When KBO2 (space group R-3c) is calculated with DFT-LDA, the volume is 13 Å³ per atom. As measured, KBO2 (R-3c) has a volume of 14.37 Å³/atom (diffraction).

When Rb₂CuVS₄ (space group Fddd, no. 70) is calculated with r2SCAN+rVV10, the volume is 26 Å³ per atom. In the lab, it shows a volume of 26.55 Å³/atom (293 K, diffraction).